calcium ferrite-type CaAl2O4 (space group Pnma) / rigid-ion Morse (force field) / average volume per atom: 9.4 A^3/atom; vs measured: CaAl2O4 (P21/c): volume 12.73 Å³/atom (diffraction)
Fe2CuPt (space group P4/mmm) / GGA-PBEsol / average volume per atom: 12.4 A^3/atom
LiCrO2 (space group Cmcm) / GGA-PBEsol / average volume per atom: 8.7 A^3/atom; vs measured: LiCrO2 (R-3m): volume 8.76 Å³/atom (diffraction)
LiInO2 (lithium indate) (space group I-42d) / MACE-MPA-0 (machine-learned potential) / average volume per atom: 13.4 A^3/atom